At the DFT-PBE level, hcp Re (P6$_3$/mmc, hexagonal) (-1.6% axial strain in the [1$\bar{1}$00] direction) (remark: doubtful) shows a ⟨v$_F$⟩ of 5.038 10⁵ m/s.
At the DFT-PBEsol level, Co2FeAl (P4/mmm) shows a ⟨v$_F$⟩ of 4.421 10⁵ m/s and a highest spin moment of any atom of 2.757 Bohr magnetons. When CoFe0.5Al0.5 (Pm-3m) is measured, the ordered moment is 2.68 μB (film, 10 nm, for Fe, 300 K, XMCD sum rules).
According to PBE+D2, SiGe (P6$_3$/mmc, hexagonal) has a ⟨v$_F$⟩ of 11.77 10⁵ m/s.
According to PBE+SOC, Ag has a ⟨v$_F$⟩ of 14.15 10⁵ m/s.
According to DFT-PBE, HfSi (Pm$\bar{3}$m, cubic) (remark: doubtful) has a ⟨v$_F$⟩ of 3.174 10⁵ m/s.
According to DFT-PBE, Cu2SnPd (P-6m2) (on the lattice of Cu2SnBi) (remark: doubtful) has a ⟨v$_F$⟩ of 6.236 10⁵ m/s.
According to rSCAN, Ag$_3$Au (Cmmm, orthorhombic) (-1.5% axial strain in the [001] direction) (remark: doubtful) has a ⟨v$_F$⟩ of 12.39 10⁵ m/s.
At the DFT-PBEsol level, CuNi (P$\bar{6}$m2, hexagonal) shows a ⟨v$_F$⟩ of 3.442 10⁵ m/s and an energy relative to the CuPt-type phase of 15.26 meV/atom.
According to AM05, Cd$_3$Na (Pm$\bar{3}$m, cubic) (remark: doubtful) has a ⟨v$_F$⟩ of 11.65 10⁵ m/s.
At the DFT-PBE level, BaSi (Cmcm, orthorhombic) (remark: doubtful) shows a ⟨v$_F$⟩ of 3.090 10⁵ m/s.
According to DFT-PBE, bcc Au has a ⟨v$_F$⟩ of 14.04 10⁵ m/s, a stiffness matrix element C11 of 133.9 GPa, a stiffness matrix element C12 of 143.2 GPa and a stiffness matrix element C44 of 56.20 GPa.
According to DFT-r2SCAN, ZnHg$_3$ (Pm$\bar{3}$m, cubic) (remark: doubtful) has a ⟨v$_F$⟩ of 12.46 10⁵ m/s.